First-principles data

magnesium tin sulfide MgSnS2, sheet, uniaxial Δa/a_0 = +4% at fixed transverse dimensions, with a the shortest lattice vector
functional: PET-OMAD-S (machine-learned potential)
energy relative to the unstrained cell: 9.458 meV/atom
uniaxial stress, positive in tension: 2.162 N/m

trigonal Si2SeCTe5 [P3m1, trigonal]
functional: r2SCAN+rVV10
energy of formation: 0.56 eV per atom

ScPb2TaO6 [Pmm2], +1% biaxial strain in the (001) plane
functional: DFT (PBEsol)
lattice constant a: 4.053 Å
lattice constant b: 8.197 Å
lattice constant c: 4.122 Å
density: 8.929 g/cm³
mean distance to the nearest neighbour: 2.056 Å
shortest distance from Sc to its first shell of neighbours: 1.985 Å

tetragonal GeSi3 [P-4m2, tetragonal]
functional: DFT (PBE)
calculated smallest direct gap: 0.681 eV

cubic zinc cadmium gallium oxide ZnCdGa4O8 [F-43m, cubic], (001) biaxial strain, ε_∥ = -4.5%, ε_⊥ = 0
functional: GFN1-xTB (tight binding)
energy relative to the unstrained cell: 31.41 meV/atom
mean in-plane stress, positive in tension: -10.42 GPa

La5AlO9 [P3m1]
functional: AM05
mean electron mass: 0.91 electron masses

monoclinic lanthanum bismuth oxide LaBi3O8 [Cm, monoclinic], (100) biaxial strain, ε_∥ = +4.5%, ε_⊥ = 0
functional: HSE06@PBE
calculated smallest direct gap: 1.987 eV

tetragonal europium niobium oxide EuNb2O6 [P4/mmm, tetragonal]
functional: DFT (PBEsol)
calculated band gap: 0.00 eV

trigonal indium gallium aluminum nitride InGaAlN3 [P3m1, trigonal], uniaxial [0001] strain of +3.6%
functional: DFT (PBEsol)
lattice constant a: 3.242 Å
lattice constant c: 16.65 Å
density: 5.557 g/cm³
mean distance to the nearest neighbour: 1.986 Å
shortest distance from N to its first shell of neighbours: 1.900 Å
longest distance from N to its first shell of neighbours: 2.219 Å

YLuO3 [P3m1]
functional: SevenNet-l3i5+D3(BJ) (machine-learned potential)
elastic constant C44: 83.36 GPa
Poisson's ratio (Hill average): 0.368
longitudinal speed of sound in a polycrystal: 5.085 km/s
transverse speed of sound in a polycrystal: 2.326 km/s
elastic Debye temperature: 331.5 K

tetragonal Al2SbAs [P-4m2, tetragonal]
functional: DFT (PBE)
hole mass (harmonic mean over directions): 0.175 m_e
shear modulus (Hill average): 33.38 GPa
Young's modulus (Hill average): 83.77 GPa
elastic constant C11: 107.5 GPa
elastic constant C12: 21.97 GPa

cubic cobalt nickel silicide CoNiSi [F-43m, cubic], lattice fixed to that of PtNiSi
functional: DFT (LDA)
net moment: 0.55 μB per atom

cubic yttrium iron oxide YFeO3 [Pm-3m, cubic]
functional: DFT (PBEsol)
volume: 10.3 Å³ per atom
lab value: YFeO3 (Pnma): volume = 11.19 Å³/atom (diffraction)

cubic gold phosphide Au2P [Fd-3m, cubic]
functional: hybrid DFT (HSE06)
calculated band gap: 0.00 eV

ScAsO4 [I-4]
functional: DFT (r2SCAN)
volume: 22.5 Å³ per atom

monoclinic Au-Hg-Sn compound Au9HgSn2 [C2, monoclinic], +3% equibiaxial strain in (001)
functional: r2SCAN+rVV10
density of states within about 0.4 eV of the Fermi level: 0.285 states/eV per atom

trigonal HfMoCN [P3m1, trigonal]
functional: DFT (PBEsol)
lattice constant a: 2.969 Å
lattice constant c: 5.729 Å
density: 11.40 g/cm³
mean distance to the nearest neighbour: 2.198 Å

orthorhombic zirconium titanium silicide ZrTi3Si8 [Amm2, orthorhombic], uniaxial [010] strain of +0.8%
functional: LAK
density of states within about 0.4 eV of the Fermi level: 0.261 states/eV per atom

rhombohedral ZnSiPAs [R3m, rhombohedral], -1% equibiaxial strain in (0001)
functional: DFT (PBE)
volume: 20.7 Å³ per atom

MnFePdNi5 [P4/mmm], +1.6% biaxial strain in the (100) plane
functional: DFT (PBEsol)
net moment: 1.23 μB per atom

monoclinic hafnium niobium titanium carbide HfNb2TiC4 [C2/m, monoclinic], +2.4% equibiaxial strain in (001)
functional: DFT (PBE)
density of states within about 0.2 eV of the Fermi level: 0.334 states/eV per atom
energy relative to the unstrained cell: 23.48 meV/atom
mean in-plane stress, positive in tension: 13.06 GPa

TaNbC2 [R-3m], +1.2% biaxial strain in the (0001) plane
functional: DFT (LDA)
density of states within about 0.2 eV of the Fermi level: 0.358 states/eV per atom
mean Fermi velocity: 7.093 10⁵ m/s

ZrTa2C3 [P-3m1], +3.6% biaxial strain in the (0001) plane
functional: DFT (PBEsol)
calculated band gap: 0.00 eV

HfNi2Si2 [I4/mmm], +1% biaxial strain in the (001) plane
functional: DFT (r2SCAN)
volume: 13.5 Å³ per atom

ScAlO3 [R3c]
functional: MACE-MPA-0+D3(BJ) (machine-learned potential)
bulk modulus: 183 GPa
lab value: ScAlO3 (orthorhombic perovskite, Pnma): bulk modulus = 232 GPa (298 K)

MoReSe3S, sheet
functional: DFT (LDA)
calculated band gap: 0.00 eV

NbN [Fm-3m], at 1.5 GPa
functional: DFT (PBEsol)
volume: 10.4 Å³ per atom
lab value: NbN (Fm-3m) at ambient pressure: volume = 10.47 Å³/atom (diffraction)

rhombohedral Pb-Sn compound PbSn [R-3m, rhombohedral]
functional: LDA (VWN)
remark: doubtful: it includes the strain energy of another functional's geometry
energy relative to the P2/c structure: -29.85 meV/atom

tetragonal barium ruthenium tantalum oxide Ba2RuTaO6 [P4/mmm, tetragonal]
functional: DFT (PBE)
density of states within about 0.2 eV of the Fermi level: 0.283 states/eV per atom
spin polarisation near the Fermi level: -28.27 %
largest spin moment on one atom: 0.757 μB

Nb7Ni6 mu phase, +1% equibiaxial strain in (0001)
functional: CHGNet 0.3.0 (machine-learned potential)
energy relative to the unstrained cell: 1.279 meV/atom
mean in-plane stress, positive in tension: 1.407 GPa

rhombohedral zinc lanthanum titanium oxide ZnLa2TiO6 [R-3, rhombohedral]
functional: r2SCAN0
calculated smallest direct gap: 5.838 eV
lab value: ZnLa2TiO6 (P21/c): band gap = 3.9 eV (powder, diffuse reflectance)

tetragonal MgScS2I [I-4m2, tetragonal]
functional: DFT (LDA)
hole mass (harmonic mean over directions): 0.891 m_e
shear modulus (Hill average): 10.71 GPa
Young's modulus (Hill average): 30.32 GPa
elastic constant C11: 62.79 GPa
elastic constant C12: 56.48 GPa